Simulation summary

Formula, Space group, System, Theory, Remark, Result, measured
WSi2, -, "(110) film, about 11 Å thick", DFT (PBE), -, work function 4.30 eV, -
InGaAlN₃, P3m1, -, HSE06@PBE, -, theoretical electronic band gap 1.77 eV, -
AuZr2, I4/mmm, -, SevenNet-l3i5 (machine-learned potential), -, volume 21.5 A^3/atom, volume 20.52 Å³/atom (diffraction)
CdSbS₂Br, C2/m, "selenium substitutional on bromine (Se(Br)), 25% Se", hybrid DFT (HSE06), doubtful, theoretical maximum bandgap in the neighbourhood of the Fermi energy 1.205 eV, -
ordered Sc₀.₅In₀.₅N(100) surface, C2/m, 6.8 Å film, DFT (PBE), doubtful: it includes the strain energy of another functional's geometry, surface energy 0.75 J/m2, -
AgCuS(010) surface, Cmcm, 6.7 Å film, DFT (LDA), -, E_vac − E_CBM 4.71 eV, -
Ga₃AlP₂As₂(010) surface, Cm, 9.9 Å film, MS2, -, E_vac − E_CBM 4.33 eV, -
orthorhombic V₂O₅(010) surface, Pmmn, 17.3 Å film, DFT (LDA), -, theoretical Eg (direct) 1.373 eV, "bulk V2O5 (Pmmn): smallest direct gap 2.3 eV (powder, diffuse reflectance)"
orthorhombic PtSi(100) surface, Pnma, 11.3 Å film, DFT (PBE), -, mean nearest-neighbour distance 2.407 Å; vertical distance between the film's topmost and bottommost nuclei 10.31 Å; closest atom–atom distance 2.360 Å, -
Ni₂CuIn₃, Cmmm, -, DFT (PBE), -, length of lattice vector a 5.396 Å; lattice parameter b 9.065 Å; unit cell dimension c 4.434 Å; volumetric mass density 8.046 g/cc; mean nearest-neighbour distance 2.651 Å; average nearest-neighbor distance around Cu (CN = 10) 2.687 Å, -
Cd₂ZnHgSSe₃, Pm, "arsenic substitutional on selenium (As(Se)) (next to 1 Cd, 2 Hg and 1 Zn), 1 in 12", WC, -, substitutional energy 1.53 eV, -
PbBi, P4/mmm, "(110) surface, 4.9 Å film", SevenNet-l3i5 (machine-learned potential), -, surface energy 0.15 J/m2, -